At the GGA-PBE level, GeSi₅ [P3m1] (1 GPa) (remark: without LO-TO splitting) shows a top optical phonon of 499 cm-1.
At the PET-OMAD-S (machine-learned potential) level, HfTi₂CN₂ [P3m1] (remark: without LO-TO splitting) shows a top optical phonon of 676 cm-1.
According to revTPSS, tetragonal perovskite TiPbO₃ (-0.8% equibiaxial strain in (001)) has a volume of 12.3 Å³/atom. When unstrained TiPbO3 (P4mm) is measured, the volume is 12.62 Å³/atom (298 K, diffraction).
According to PBE+D3(BJ), PtMoS₄ [P3̄m1] (+2% [0001] uniaxial strain, lateral dimensions fixed) has a density of states within about 0.4 eV of the Fermi level of 0.346 states/eV per atom, an energy relative to the unstrained cell of 0.820 meV/atom and a uniaxial stress, positive in tension of 0.910 GPa.